First-principles data

PW91 run on hexagonal As1 Cl2 Cs1 Sr2 (P-6m2), +2.25% [0001]/[1-100] shear strain finished: calculated VBM–CBM gap = 0.56 eV
LDA run on KNbO3 (Pm-3m), on the lattice of AgNbO3 finished: calculated VBM–CBM gap = 1.47 eV
PBEsol run on monoclinic hafnium(IV) oxide finished: calculated VBM–CBM gap = 4.07 eV [measured: band gap = 5.7 eV (monoclinic)]
PBE run on rhombohedral Cd2 Ge1 O6 Sn1 (R3) finished: calculated VBM–CBM gap = 0.91 eV
rev-vdW-DF2 run on Mo3WSe8 (Imm2) finished: calculated VBM–CBM gap = 0.83 eV
HSE06@PBE run on wurtzite GaN (P63mc), -2% uniaxial strain along [0001] finished: calculated VBM–CBM gap = 3.26 eV [measured: unstrained GaN (2H, P63mc): band gap = 3.4 eV]
r2SCAN run on double perovskite Ba2CoWO6 finished: calculated VBM–CBM gap = 0.00 eV [measured: optical gap = 2.6 eV (single crystal, surface photovoltage at room temperature)]
PBEsol run on MgZnO2 (R3m), +1.5% biaxial strain in the (0001) plane finished: calculated VBM–CBM gap = 1.51 eV [measured: Mg0.5Zn0.5O (alloy): band gap = 4.5 eV (film, metastable solid solution)]
PW91 run on infinite-layer CaCoO2 (P4/mmm), -1% [100] uniaxial strain finished: calculated VBM–CBM gap = 0.00 eV
LDA run on orthorhombic Ag1 Mo1 (Cmmm), -1.2% [100] uniaxial strain finished: calculated VBM–CBM gap = 0.00 eV
HSEsol run on beta-Li3PO4 (Pmn21) finished: calculated VBM–CBM gap = 7.63 eV [measured: Li3PO4 (Pnma): optical gap = 8.16 eV (single crystal, 293 K, optical absorption edge at K = 100 cm-1)]
HSE06@PBE run on orthorhombic Hf1 O6 Pb2 Sn1 (Pmm2), under biaxial strain of -1% in the (010) plane finished: calculated VBM–CBM gap = 3.95 eV
HSE06 run on matlockite (PbFCl) finished: calculated VBM–CBM gap = 4.55 eV [measured: band gap = 5.2 eV (single crystal, reflection spectroscopy)]
PBE0@PBE run on monoclinic Cd4 S1 Se3 (Cm) finished: calculated VBM–CBM gap = 2.05 eV
PBE0 run on trigonal trimagnesium diarsenide (P-3m1), lattice parameters set to Mg3Sb2 values finished: calculated VBM–CBM gap = 1.32 eV [measured: unstrained Mg3As2 (cubic, Ia-3): band gap = 2.6 eV]
PBE run on cubic O6 Sr2 Ti1 Zr1 (Fm-3m) finished: calculated VBM–CBM gap = 2.44 eV
r2SCAN run on rhombohedral bismuth arsenide (R3m) (remark: doubtful: so small a gap may close between the k-points) finished: calculated VBM–CBM gap = 0.05 eV
rSCAN run on rhombohedral Hf2 N5 Ti1 Zr2 (R-3m) finished: calculated VBM–CBM gap = 0.00 eV
rSCAN run on tetragonal hafnium germanate (P-4m2) finished: calculated VBM–CBM gap = 1.34 eV
PBE run on orthorhombic Ge1 O4 Ti1 (Cmmm) finished: calculated VBM–CBM gap = 1.20 eV
r²SCAN+D3(BJ) run on monoclinic Hf1 O8 Ti3 (C2/m) finished: calculated VBM–CBM gap = 2.28 eV
HSE06@PBE run on GaAl3P2As2 (Pm), +2.4% uniaxial strain along [001] finished: calculated VBM–CBM gap = 1.85 eV
GW (G0W0@PBE) run on tetragonal hafnium zirconate (P-4m2), +3% [110] uniaxial strain, lateral dimensions fixed finished: calculated VBM–CBM gap = 5.53 eV
PBE run on tetragonal Cr1 O6 W1 (P4/mmm), external pressure of 3 GPa finished: calculated VBM–CBM gap = 0.00 eV
mBJ run on BaCaHfZrO6 (I-4), +0.5% biaxial strain in the (100) plane finished: calculated VBM–CBM gap = 4.94 eV
HSE03 run on tetragonal Be2 Hg1 Se1 Te2 (I-4m2) finished: calculated VBM–CBM gap = 1.23 eV
revTPSS run on cubic perovskite lead(II) zirconate finished: calculated VBM–CBM gap = 2.40 eV
TASK run on tetragonal Bi2 Cl1 Lu1 O4 (P4/mmm) finished: calculated VBM–CBM gap = 2.51 eV
HSE06 run on tetragonal dibarium titanate (I4/mmm) finished: calculated VBM–CBM gap = 3.24 eV
r²SCANh run on tiemannite (mercury(II) selenide) finished: calculated VBM–CBM gap = 0.00 eV [measured: band gap = 0.0 eV (zero-gap material)]
PBEsol run on orthorhombic Ba1 O6 Sr1 Zr2 (Pmm2), external pressure of 3 GPa finished: calculated VBM–CBM gap = 3.25 eV
PBE0 run on orthorhombic Ge3 O16 Sn9 (C222) finished: calculated VBM–CBM gap = 2.92 eV